DFT results

Compound	Space group	System	Theory	Remark	Result	measured
LaRhGe3	I4mm	-	PBEsol	-	ρλ along the c-axis 18.80 10⁻¹⁶ Ω m²	-
Pb2NbSnO6	P4/mmm	-	SevenNet-l3i5 (machine-learned potential)	-	lowest zone-centre optic mode frequency (negative when imaginary) -67.01 cm^-1	-
AuNiSnBi	P3m1	-	PBE	-	mean density of states in a window of roughly ±0.2 eV centred on EF 0.517 states/eV per atom	-
GaAl5As6	Pmm2	-1.5% biaxial strain in the (001) plane	PBE	-	hole effective mass (harmonic mean over directions) 0.205 m_0; elastic strain energy 3.700 meV per atom; mean in-plane stress (negative in compression) -1.683 GPa	-
Ba2ZrTiO6	P4/mmm	at 8 GPa	PET-OMat-S (machine-learned potential)	-	V/N 13.5 Å^3/atom	-
2H-SiC	P63mc	started as wurtzite	EDIP (force field)	-	bulk elastic modulus 226 GPa	SiC (phase not stated): bulk modulus 210 GPa (polycrystal, 298 K)
InB5N6	Amm2	-	LDA	doubtful	hole effective mass (harmonic mean over directions) 1.019 m_0	-
AgCl	Pm-3m	-	PBEsol	-	V/N 18.5 Å^3/atom	AgCl (Fm-3m): volume 21.33 Å³/atom (diffraction)
Pb2ZnS2Se	P-3m1	-	PBE	doubtful	mean density of states in a window of roughly ±0.2 eV centred on EF 0.022 states/eV per atom	-
Si11C	Pm	-1% biaxial strain in the (001) plane	GFN1-xTB (tight binding)	-	V/N 19.7 Å^3/atom	-
CuZnF4	Cmmm	-	LDA	-	V/N 10.9 Å^3/atom	-
ZrSeTe	P3m1	on the lattice of PtSeTe	vdW-DF-C09	doubtful: the average over energy may be far from the value at the Fermi level itself, and can even change the other way	mean density of states in a window of roughly ±0.2 eV centred on EF 0.296 states/eV per atom	-